{"compound": "Mo6BiTe6I", "space_group": "R-3", "method": "rev-vdW-DF2", "magnetic moment [Bohr magnetons per atom]": 0.00}
{"compound": "famatinite Cu3SbS4", "space_group": "I-42m", "method": "HSE06+D3", "average volume per atom [Å³ per atom]": 18.8, "observed": "volume 19.49 Å³/atom (diffraction)"}
{"compound": "TiV3W6Hg2", "space_group": "P-1", "method": "r2SCAN", "magnetic moment [Bohr magnetons per atom]": 0.00}
{"compound": "baddeleyite-type titanium dioxide", "method": "r2SCAN", "formation energy from the elements [eV atom⁻¹]": -3.29, "observed": "TiO2 (phase not stated): formation enthalpy -944.7 kJ/mol (from enthalpy of combustion of the metal)"}
{"compound": "tetragonal indium sulfide", "system": "interstitial copper", "method": "r²SCAN+rVV10", "ΔV on adding one Cu atom [Å³]": -3.7, "ΔM_tot of the cell on adding one Cu atom [Bohr magnetons]": 0.00}
{"compound": "NiMg5Bi2O9", "space_group": "Aem2", "method": "r²SCAN+U", "formation energy from the elements [eV atom⁻¹]": -2.29}
{"compound": "palladium dioxide", "space_group": "P-3m1", "method": "HSE06", "computed E_gap [eV]": 2.43}
{"compound": "Lu2PaNbO8", "space_group": "I-4", "method": "HSE06", "magnetic moment [Bohr magnetons per atom]": 0.00}
{"compound": "Hf4Si5Se", "space_group": "Cmcm", "method": "r2SCAN", "calculated density [g cm⁻³]": 9.08, "energy above the convex hull of competing phases [meV/atom]": 14, "E_coh per atom [eV atom⁻¹]": 5.96, "density of states at the Fermi energy [per eV per atom]": 0.26}
{"compound": "PdIrMo", "space_group": "P2/m", "method": "r2SCAN", "calculated density [g cm⁻³]": 14.75, "energy above the convex hull of competing phases [meV/atom]": 35, "E_coh per atom [eV atom⁻¹]": 5.83, "density of states at the Fermi energy [per eV per atom]": 0.79}
{"compound": "PbNb2S4", "space_group": "R-3m", "method": "r²SCAN+rVV10", "calculated density [g cm⁻³]": 5.98, "energy above the convex hull of competing phases [meV/atom]": 56, "E_coh per atom [eV atom⁻¹]": 5.27, "density of states at the Fermi energy [per eV per atom]": 0.61}
{"compound": "C15 ZrMo2", "space_group": "Fd-3m", "method": "r2SCAN", "calculated density [g cm⁻³]": 8.58, "energy above the convex hull of competing phases [meV/atom]": -106, "E_coh per atom [eV atom⁻¹]": 5.78, "density of states at the Fermi energy [per eV per atom]": 0.50, "observed": "density 8605 kg/m³ (C15 Laves, polycrystal, theoretical density from lattice constant, XRD)"}
{"compound": "Ga2Sc2ZnO7", "space_group": "P63mc", "method": "r2SCAN", "formation energy from the elements [eV atom⁻¹]": -2.74}
{"compound": "SrPH", "space_group": "R3m", "method": "r²SCAN+rVV10", "calculated density [g cm⁻³]": 3.21, "E_coh per atom [eV atom⁻¹]": 3.53}
{"compound": "Na3C2As", "space_group": "P3m1", "method": "r2SCAN", "average volume per atom [Å³ per atom]": 18.7}
{"compound": "Fe6Ti2HfSi3", "space_group": "Immm", "method": "r²SCAN+rVV10", "magnetic moment [Bohr magnetons per atom]": 0.00}
{"compound": "Bi4NbBa4", "space_group": "P42/nmc", "method": "r²SCAN+rVV10", "bulk modulus B_0 [GPa]": 31}
{"compound": "AgAlHfSe4", "space_group": "P4122", "system": "(110) surface", "method": "r2SCAN", "surface formation energy [J m-2]": 0.40}
{"compound": "Sr2NiMoO6", "space_group": "I4/m", "method": "r²SCAN+U", "bulk modulus B_0 [GPa]": 152}
{"compound": "Cd2TlLiTe4", "space_group": "Pmn21", "method": "r²SCAN+rVV10", "average volume per atom [Å³ per atom]": 34.1}
{"compound": "GaSmBa2S5", "space_group": "Ima2", "method": "the study of doping limits (r²SCAN, against HSE06's band edges)", "p-type doping limit above the VBM [eV]": 0.62, "n-type doping limit (E_CBM − E_F) [eV]": 1.29, "doping limit (lesser of n-type and p-type) [eV]": 0.62}
{"compound": "thorium pyrophosphate (010) surface", "space_group": "P212121", "method": "r2SCAN", "surface formation energy [J m-2]": 0.61}
{"compound": "Au2HfNa", "space_group": "P4/nmm", "method": "r2SCAN", "average volume per atom [Å³ per atom]": 21.3}
{"compound": "LuGd7Si6O24", "space_group": "R3", "method": "HSE06", "computed direct band gap [eV]": 6.53, "calculated density [g cm⁻³]": 6.20, "energy above the convex hull of competing phases [meV/atom]": 56}
{"compound": "NiCo2Nb2TiSi3", "space_group": "P3m1", "method": "r2SCAN", "formation energy from the elements [eV atom⁻¹]": -0.69}
{"compound": "Ti8P9", "space_group": "P-3m1", "method": "r2SCAN", "calculated density [g cm⁻³]": 4.06, "energy above the convex hull of competing phases [meV/atom]": 40, "E_coh per atom [eV atom⁻¹]": 5.19, "density of states at the Fermi energy [per eV per atom]": 0.42}
{"compound": "RuTaO5", "space_group": "P2/c", "method": "r2SCAN", "modulus of rigidity (G) [GPa]": 87, "E-modulus [GPa]": 219}
{"compound": "Ru2Mo2Ti2Sc", "space_group": "R-3m", "method": "r2SCAN", "average energy of a set of vacancies [eV]": 3.16}
{"compound": "Ir2ZnS4", "space_group": "C2/m", "method": "r2SCAN", "magnetic moment [Bohr magnetons per atom]": 0.00}
{"compound": "strontium oxide", "space_group": "P-3m1", "method": "r2SCAN", "calculated density [g cm⁻³]": 5.03, "energy above the convex hull of competing phases [meV/atom]": 40, "E_coh per atom [eV atom⁻¹]": 5.25, "observed": "SrO (Fm-3m): cohesive energy 5.205 eV per atom; SrO (cubic, Fm-3m): density 5.05 g/cm³"}
{"compound": "ZnSrBaTeO6 (111) surface", "space_group": "F-43m", "system": "against: water", "method": "band alignment (HSE06, as a correction to r²SCAN+rVV10)", "remark": "from the mean of two faces 0.5 eV apart; about 1.4 eV less on a face of like energy; the crystal distorts in a learned potential", "height of the HSE06 conduction band edge above the water reduction level at pH 7 [eV]": 1.03}
{"compound": "W3Cr2O12 (100) surface", "space_group": "Pbcn", "system": "on: cation", "method": "r2SCAN", "CO adsorption energy at a metal or metalloid cation site [eV]": -0.83, "H2O adsorption energy at a metal or metalloid cation site [eV]": -1.22, "CO adsorption energy minus H2O adsorption energy on a metal/metalloid cation [eV]": 0.39}